DFT results

DFT-r2SCAN run on B2 RuNb, constrained to the HfRu lattice finished: calculated band gap = 0.00 eV
DFT-PBEsol run on zinc selenide ZnSe, -1.5% (110) biaxial strain finished: volume = 22.0 Å³/atom; vs measured: unstrained ZnSe (F-43m): volume = 22.76 Å³/atom (diffraction)
HSE06@PBE run on hexagonal La2O2S in P-3m1, -1.2% uniaxial strain along [0001] finished: calculated smallest direct gap = 4.924 eV
DFT-PBE run on gallium aluminum phosphide GaAl₂P₃ in C222₁ (remark: doubtful: it includes the strain energy of another functional's geometry) finished: energy relative to the C222 order = 0.164 meV/atom
DFT-r2SCAN run on magnesium zinc oxide Mg₃ZnO₄ in Pm3̄m (remark: doubtful) finished: hole mass (harmonic mean over directions) = 0.747 m_e
DFT-PBEsol run on Fe2Co3PtNi6 in Pm, +2% biaxial strain in the (010) plane finished: volume = 11.1 Å³/atom
DFT-PBE run on wurtzite AlSb, +2.4% (112̄0) biaxial strain finished: energy relative to the unstrained cell = 10.92 meV/atom, mean in-plane stress, positive in tension = 2.381 GPa
optB88-vdW run on CdI2-type HfS₂, -3% (0001) biaxial strain finished: volume = 21.3 Å³/atom
DFT-PBEsol run on In₃PSb₂ in P3m1 finished: bulk modulus = 48 GPa
DFT-PBEsol run on TiO₂-II, +1.2% (010) biaxial strain finished: calculated smallest direct gap = 2.518 eV; vs measured: unstrained TiO2 (anatase, I41/amd): smallest direct gap = 3.5 eV
DFT-PBE run on Cs₂HBr in P4/mmm finished: hole mass (harmonic mean over directions) = 1.304 m_e
revPBE run on SrGa₂ intermetallic in P6/mmm finished: calculated band gap = 0.00 eV
GFN1-xTB (tight binding) run on molybdenum tin sulfide Mo₃SnS₈ in Imm2, (010)-plane biaxial strain: +2.25%, cell clamped out of plane finished: density of states within about 0.4 eV of the Fermi level = 0.196 states/eV per atom
DFT-PBE run on Zr₂Sr₂P₃Cl₃ in Amm2, at 0.5 gigapascals finished: volume = 24.6 Å³/atom
DFT-PBE run on TiMo3Se4Te4, sheet, on the lattice of Hf3TiSe4Te4 (remark: doubtful) finished: electron affinity = 5.08 eV
DFT-r2SCAN run on RbCuTiN2 in P-4m2, +3% uniaxial strain along [100] finished: hole mass (harmonic mean over directions) = 1.234 m_e, energy relative to the unstrained cell = 6.677 meV/atom, uniaxial stress, positive in tension = 4.392 GPa